Calculated properties

InS in Pnnm, +1.2% biaxial strain in the (100) plane | DFT-PBE | calculated smallest direct gap 1.608 eV [experimental value: unstrained InS (Pnnm): smallest direct gap = 2.44 eV (single crystal, 300 K, optical measurements)]
orthorhombic Zn$_4$SSe$_2$Te in Pmm2, #25, uniaxial strain ε = -1% along [100] | DFT-PBEsol | calculated smallest direct gap 0.998 eV
rhombohedral SnInAu$_2$Sb$_2$ in R3m, #160, uniaxial strain ε = +0.75% along [0001] | PBE+D3(BJ) | density of states within about 0.2 eV of the Fermi level 0.444 states/eV per atom
tetragonal CdTi$_2$ in I4/mmm, #139 | rVV10 | volume 18.5 Å³/atom [experimental value: volume = 18.36 Å³/atom (diffraction)]
calcite-type GaBO$_3$ | DFT (r2SCAN) | lattice constant a 4.582 Å | lattice constant c 14.21 Å | density 4.955 g/cm³ | mean distance to the nearest neighbour 1.502 Å [experimental value: a = 4.571, c = 14.192 Å (single crystal, 293 K, single-crystal X-ray diffraction)]
hexagonal MoW$_3$Se$_8$ in P$\bar{6}$m2, #187, (0001) in-plane biaxial strain of -1% | PBE+D3(BJ) | electron effective mass 0.46 m_e
Ga3AlSb2As2 in Pmm2 | PET-OMat-S (machine-learned potential) | volume 26.8 Å³/atom
tetragonal VLaLiO$_4$ in P4/nmm, #129, antiferromagnetic order between adjacent (100) planes | hybrid DFT (HSE06) | largest spin moment on one atom 0.742 μB
monoclinic CoPt$_2$CrO$_4$ in C2/m, #12, (001) in-plane biaxial strain of -0.75% | DFT-PBEsol (remark: doubtful) | density of states within about 0.2 eV of the Fermi level 0.171 states/eV per atom | spin polarisation near the Fermi level -7.39 % | energy relative to the unstrained cell 1.651 meV/atom
Y2Ga2AlInN6 in P1, +1.6% biaxial strain in the (001) plane, other dimensions held | DFT (r2SCAN) | electron effective mass 0.35 m_e
orthorhombic MgGeN$_2$ in Pna2$_1$, #33 | PW91 | electron effective mass 0.25 m_e
hexagonal AlTi$_6$SiC$_4$ in P$\bar{6}$m2, #187 | DFT (LDA) | density of states within about 0.4 eV of the Fermi level 0.312 states/eV per atom
cubic PtNi$_3$ in Fm$\bar{3}$m, #225 | DFT-PBEsol | calculated band gap 0.00 eV
trigonal NbSiC$_2$ in P3m1, #156 | PET-OMAD-S (machine-learned potential) | formation energy 0.06 eV/atom
CuPt-ordered InGaSb2 in R3m | PET-OMat-S (machine-learned potential) | volume 33.3 Å³/atom
orthorhombic Ru$_2$PbBaO$_6$ in Imm2, #44 | hybrid DFT (HSE06) | calculated band gap 0.00 eV
orthorhombic Ti$_2$ZrHfO$_8$ in Pmm2, #25 | DFT (r2SCAN) (remark: doubtful: it includes the strain energy of another functional's geometry) | formation energy -3.48 eV/atom
tetragonal Sn$_3$CGe$_2$ in I$\bar{4}$m2, #119, uniaxial strain ε = +4.5% along [110] | DFT-PBE | volume 25.5 Å³/atom
cubic SnSrO$_3$ | DFT-PBEsol | formation energy -2.25 eV/atom
S2Se2VW in P3m1, +1% (0001) biaxial strain | PBE+D3(BJ) | density of states within about 0.2 eV of the Fermi level 0.248 states/eV per atom | spin polarisation near the Fermi level -51.25 % | largest spin moment on one atom 0.750 μB | energy relative to the unstrained cell 2.567 meV/atom | mean in-plane stress, positive in tension 2.314 GPa
monoclinic Zr$_2$W$_3$Si$_4$ in C2/m, #12 | TPSS (remark: doubtful: it includes the strain energy of another functional's geometry) | formation energy -0.07 eV/atom
TiNbSi2 in Cmmm, +2.4% biaxial strain in the (001) plane, other dimensions held | WC | calculated band gap 0.00 eV
Cd2HgF6 in P-3m1, +3% biaxial strain in the (0001) plane | HSE06@PBE | calculated band gap 3.93 eV
rhombohedral AlGa in R$\bar{3}$m, #166, (0001) in-plane biaxial strain of -1% | PET-OMAD-S (machine-learned potential) (remark: without LO-TO splitting) | highest zone-center phonon 247 cm-1